Simulation summary

Na7InS3 [I4/mmm] by GGA-PBEsol -> atomic volume 24 Å3/atom
CsAgCl2 [P4/nmm] by r²SCAN -> atomic volume 32 Å3/atom [experimental value: CsAgCl2 (Cmcm): volume = 29.84 Å³/atom (diffraction)]
LiLaF4 [I-4] by r²SCAN -> atomic volume 14 Å3/atom
rock salt yttrium monotelluride [Fm-3m] by r²SCAN -> atomic volume 29 Å3/atom [experimental value: volume = 28.57 Å³/atom (diffraction)]
LiCuC4O4 [I-4] by r²SCAN -> atomic volume 14 Å3/atom
K2MoO3S [C2/m] by r²SCAN+rVV10 -> atomic volume 20 Å3/atom
Ti(SeO3)2 [P3] by r²SCAN+rVV10 -> atomic volume 13 Å3/atom [experimental value: Ti(SeO3)2 (P21/c): volume = 13.75 Å³/atom (diffraction)]
tungsten disulfide [P31m] by r²SCAN+rVV10 -> atomic volume 19 Å3/atom [experimental value: WS2 (R3m): volume = 17.74 Å³/atom (diffraction)]
Ca2Mg(BO3)2 [R-3m] by r²SCAN -> atomic volume 11 Å3/atom
Rb2PbSnH2 [R3m] by r²SCAN -> atomic volume 31 Å3/atom
Y2Ru2I [P63/mmc] by r²SCAN+rVV10 -> atomic volume 26 Å3/atom
RbNbB6O12 [R-3c] by r²SCAN+rVV10 -> atomic volume 11 Å3/atom
Al2SnO5 [Cmcm] by r²SCAN -> atomic volume 11 Å3/atom
ErGa [Cmcm] by r²SCAN -> atomic volume 23 Å3/atom
caesium oxide [P-31m] by r²SCAN+rVV10 -> atomic volume 32 Å3/atom [experimental value: Cs2O (R-3m): volume = 33.10 Å³/atom (diffraction)]
Ag3O [P6322] by r²SCAN -> atomic volume 16 Å3/atom [experimental value: Ag3O (P-31m): volume = 15.16 Å³/atom (diffraction)]